Crystal; Symmetry; System; Functional; Remark; Result; experiment
Ti2Si3C5; #156; ε_[1-100] = +0.8%, uniaxial; DFT-PBE; doubtful; hole effective mass (harmonic mean over directions) 0.707 m_0; -
ordered Al0.75In0.25P; #215; -; DFT-PBE; -; electron band mass 0.44 m_0; -
Mo6CuPt; #200; -; MACE-MPA-0 (machine-learned potential); -; formation energy per atom 0.01 eV/atom; -
Nb2W2S7Se; #6; ε_[100] = -1.2%, uniaxial; GFN1-xTB (tight binding); doubtful: this method may have relaxed the cell to another structure than the given one; volume 16.6 Å³ per atom; -
RuPdGe2; #4; -; MACE-MPA-0 (machine-learned potential); without LO-TO splitting; highest Γ-point phonon frequency 238 1/cm; -
Ti2PBr; #187; (0001) in-plane biaxial strain of +1%; DFT-PBE; -; ε_⊥ (normal to the (0001) plane) -0.541 %; -
SiZr5N6; C2/m; -; DFT-PBE; -; near-Fermi-level density of states (DOS, window half-width ≈ 0.4 eV) 0.283 states/eV per atom; -
TiVS4; #164; (0001) in-plane biaxial strain of -0.8%; PBE+D3(BJ); -; volume 16.8 Å³ per atom; -
ZrRuSi; #189; (0001) in-plane biaxial strain of -3%; DFT-PBE; -; volume 15.6 Å³ per atom; unstrained ZrRuSi (P-62m): volume 15.78 Å³/atom (diffraction)
Sc5Pb3; #193; -; PET-OMat-S (machine-learned potential); -; formation energy per atom -0.47 eV/atom; formation enthalpy -490.4 kJ/mol (high-temperature direct synthesis calorimetry)
Ge2BiSb3Te8; -; 2D form, isotropic in-plane strain of +2.25%; DFT-r2SCAN; -; "elastic strain energy 7.445 meV per atom; mean in-plane 2D stress (positive = tensile) 2.356 N/m"; -
Sc12MnCoTe4; #189; (0001) in-plane biaxial strain of +1.5%; MACE-MPA-0 (machine-learned potential); -; "elastic strain energy 3.064 meV per atom; direction-averaged in-plane stress σ_ip (positive for tension) 1.472 GPa"; -
Ca2TiVO6; #123; -; PET-OMat-S (machine-learned potential); -; volume 11.6 Å³ per atom; -
Ba2CaTi3O9; Cmmm; -; AM05; -; electron band mass 0.54 m_0; -
magnesium antimonide (Mg3Sb2); #164; -; DFT (LDA); doubtful: the gap is so narrow that the bands may be crossed or inverted; calculated minimum direct band gap 0.976 eV; -
Al2PAs; R3m; -; DFT-PBEsol; without LO-TO splitting; highest Γ-point phonon frequency 417 1/cm; -
PdNiSi2; #99; under 3 GPa; DFT-PBEsol; -; wavenumber of the lowest-lying optical phonon at the Brillouin zone centre (negative if imaginary) 158.3 1/cm; -
cristobalite-like boron phosphate; -; -; MACE-MPA-0 (machine-learned potential); -; compression modulus 56 GPa; bulk modulus 56 GPa (powder, high-pressure X-ray diffraction)
ZrSSe; -; 2D form, isotropic in-plane strain of +1.5%; optB88-vdW; -; electron affinity 5.29 eV; -
germanium carbide (GeC); #187; -; GFN1-xTB (tight binding); -; "near-Fermi-level density of states (DOS, window half-width ≈ 0.2 eV) 0.514 states/eV per atom; average Fermi velocity 6.728 10⁵ m/s; total energy with respect to the P63/mmc structure 1109 meV per atom"; -
NbTa; Cmmm; -; RPBE; -; "near-Fermi-level density of states (DOS, window half-width ≈ 0.2 eV) 1.363 states/eV per atom; average Fermi velocity 5.487 10⁵ m/s"; -
2H-zinc sulfide; -; initially wurtzite; DFT-PBEsol; -; calculated minimum direct band gap 2.472 eV; band gap 3.91 eV (2H, 2 K, gap at Gamma)
LaCuPb; #194; -; DFT-PBEsol; doubtful; near-Fermi-level density of states (DOS, window half-width ≈ 0.2 eV) 0.288 states/eV per atom; -
CaF2-type nickel disilicide; -; -; DFT-r2SCAN; -; formation energy per atom -0.35 eV/atom; formation enthalpy -0.299 eV/atom (CaF2 type)
Ag3CuCo2Sn2; Pm; on the lattice of Ag3CuPd2Sn2; DFT-PBEsol; -; magnetization M 0.22 μB per atom; -
BaCu2Se2; I4/mmm; -; PET-OMat-S (machine-learned potential); -; "C11 102.5 GPa; C12 25.37 GPa; C13 37.12 GPa; C33 95.79 GPa; C44 -35.93 GPa"; -
NbMo3; #10; -; SCAN; -; "near-Fermi-level density of states (DOS, window half-width ≈ 0.2 eV) 0.471 states/eV per atom; average Fermi velocity 7.667 10⁵ m/s"; -
tin disulfide (SnS2); #122; (100) in-plane biaxial strain of -4.5%, no out-of-plane cell relaxation; HSE06@PBE; -; calculated minimum direct band gap 2.428 eV; unstrained SnS2 (P-3m1): smallest direct gap 2.88 eV (optical measurement)
ZrWTi2O8; #47; -; DFT-PBEsol; -; "ρ 6.139 g/cc; ⟨d_NN⟩ 1.982 Å; a-axis length 3.027 Å; lattice parameter b 6.605 Å; c-axis lattice parameter 6.747 Å; mean distance between the zirconium site and the 6 closest atoms 2.046 Å"; -
Zn2SSe; P3m1; -; PW91; -; electron band mass 0.14 m_0; -
Ni3Cu3Sn2; #6; -; PET-OMat-S (machine-learned potential); -; volume 13.5 Å³ per atom; -
V2Pb2O6F; #1; -; PBE+U; -; "a-axis length 7.294 Å; lattice parameter b 7.427 Å; c-axis lattice parameter 7.429 Å"; -